tetragonal Zn₄S₃Se in P4̄m2, #115, under an applied pressure of 8 GPa
functional: hybrid DFT (HSE06)
calculated minimum direct energy gap: 3.343 eV

tetragonal B₇NAs₆ in I4̄m2, #119
functional: DD-RSH-CAM
calculated minimum direct energy gap: 0.970 eV

LaLuO3 in P-6m2
functional: hybrid DFT (HSE06)
calculated minimum direct energy gap: 3.509 eV
measured: LaLuO3 (perovskite, Pnma): optical gap 5.6 eV

GaAl2PAs2 in P3m1
functional: hybrid DFT (HSE06)
calculated minimum direct energy gap: 2.279 eV

trigonal Cd₄Mg₂S₃Se₃ in P3m1, #156, (0001)-plane biaxial strain: -1%
functional: hybrid DFT (HSE06)
calculated minimum direct energy gap: 2.013 eV

cubic Zn₃MgTe₄ in P4̄3m, #215, (110) in-plane biaxial strain of +3%, no out-of-plane cell relaxation
functional: hybrid DFT (HSE06)
calculated minimum direct energy gap: 1.945 eV
measured: unstrained Zn3MgTe4 (alloy, F-43m): band gap 2.4 eV (UV-vis-NIR transmittance)

rhombohedral CaNa₂GeCl₆ in R3, #146, under an applied pressure of 0.5 GPa
functional: HSEsol
calculated minimum direct energy gap: 4.995 eV

rhombohedral CsClF₆ in R3̄m, #166, uniaxial strain ∥ [112̄0]: -2%
functional: hybrid DFT (HSE06)
calculated minimum direct energy gap: 4.709 eV

orthorhombic GaIn₄PAs₄ in Imm2, #44, uniaxial strain ∥ [010]: -0.8%
functional: HISS
calculated minimum direct energy gap: 1.091 eV
elastic strain energy: 0.518 meV atom⁻¹
σ (uniaxial, tension positive): -0.805 GPa

Ga3BP4 in P-4m2, +1.5% biaxial strain in the (001) plane
functional: GW (G0W0 from HSE06)
calculated minimum direct energy gap: 1.669 eV

Ba2Cu2STeSe in Cm, +1% biaxial strain in the (001) plane
functional: M06-2X
calculated minimum direct energy gap: 4.139 eV

B20 RuGe in P2₁3, #198
functional: B3PW91
remark: doubtful
calculated minimum direct energy gap: 1.105 eV
measured: band gap 0.15 eV (B20 cubic, ceramic, electrical resistivity)

trigonal Ag₂RbFrTe₂ in P3̄m1, #164, under an applied pressure of 1.5 GPa
functional: DFT (PBEsol)
calculated minimum direct energy gap: 0.495 eV

orthorhombic Zn₃Cd₂Se₅ in Imm2, #44
functional: hybrid DFT (HSE06)
calculated minimum direct energy gap: 1.901 eV

tetragonal Sn₂CdSrP₄ in I4̄, #82
functional: DFT (PBEsol)
calculated minimum direct energy gap: 0.329 eV

orthorhombic ZnHgS₂ in Pna2₁, #33, (001)-plane biaxial strain: -1%
functional: hybrid DFT (HSE06)
calculated minimum direct energy gap: 1.707 eV
elastic strain energy: 1.765 meV atom⁻¹
mean biaxial stress (tension positive): -1.252 GPa

rhombohedral tellurium disulfide in R3̄m, #166, uniaxial strain ∥ [112̄0]: +1.2%
functional: HSE06+D3
calculated minimum direct energy gap: 1.077 eV
elastic strain energy: 1.036 meV atom⁻¹
σ (uniaxial, tension positive): 1.094 GPa

monoclinic AlInSc₂N₄ in Pm, #6, (010)-plane biaxial strain: +1%
functional: DFT (r2SCAN)
calculated minimum direct energy gap: 2.368 eV

trigonal TiLiNaF₆ in P312, #149
functional: DD-r2SCANH
calculated minimum direct energy gap: 10.45 eV

rhombohedral AlInO₃ in R3m, #160, (112̄0)-plane biaxial strain: -3.6%
functional: HLE17
calculated minimum direct energy gap: 3.414 eV

rhombohedral Al₄ZnAs₄S in R3m, #160, cell parameters taken from ZnGa₄As₄S
functional: hybrid DFT (HSE06)
calculated minimum direct energy gap: 2.322 eV

rhombohedral InNaS₂ in R3m, #160
functional: hybrid DFT (HSE06)
calculated minimum direct energy gap: 2.955 eV

CaTiN2 in R-3m, on the lattice of CaHfN2
functional: DFT (PBEsol)
remark: doubtful: the gap is so narrow that the bands may be crossed or inverted
calculated minimum direct energy gap: 0.966 eV

orthorhombic indium(I) chloride in Cmcm, #63, (001)-plane biaxial strain: +0.75%
functional: DD-RSH-CAM
calculated minimum direct energy gap: 2.149 eV

orthorhombic GaSc₃N₄ in Cmmm, #65
functional: HSE12s
calculated minimum direct energy gap: 1.772 eV

monoclinic In₂HgCu₂Se₅ in Cm, #8
functional: hybrid DFT (HSE06)
calculated minimum direct energy gap: 0.404 eV

cubic calcium metagermanate perovskite
functional: HISS
calculated minimum direct energy gap: 5.185 eV

h-boron nitride in P6₃/mmc, #194, uniaxial strain ∥ [11̄00]: +2.4%
functional: DFT (LDA)
calculated minimum direct energy gap: 4.335 eV
measured: BN (hexagonal (layered), P63/mmc): smallest direct gap 6.42 eV (film, 300 K, photocurrent excitation spectroscopy)

trigonal CaSr₂Se₃ in P3̄m1, #164, cell parameters taken from Sr₂CaS₃
functional: DFT (PBEsol)
calculated minimum direct energy gap: 2.390 eV

Mg2CdZn2S5 in I-4m2, +1.5% biaxial strain in the (001) plane
functional: DFT (PBEsol)
calculated minimum direct energy gap: 2.142 eV

tetragonal Pt₂Na₃KH₄ in P4̄m2, #115
functional: DD-r2SCANH
calculated minimum direct energy gap: 2.925 eV

monoclinic Y₄Se₃STe₂ in C2, #5
functional: HISS
calculated minimum direct energy gap: 2.861 eV